DFT results

r2SCANh predicts that Ag2InGaTe4 in I-4 (at 2 GPa) has a computed smallest direct gap of 1.329 eV. Experimentally, AgGa0.5In0.5Te2 (alloy, I-42d) has a band gap of 1.14 eV (film, optical absorption).
GW (G0W0@r2SCAN) gives hexagonal KBeSb in P-6m2 a computed smallest direct gap of 2.139 eV.
HSE06 predicts that monoclinic LuScO4 in Cm has a computed smallest direct gap of 5.655 eV.
HSE06 predicts that tetragonal ordered Ge0.5Si0.5C in P-4m2 (at a pressure of 4 GPa) has a computed smallest direct gap of 2.667 eV.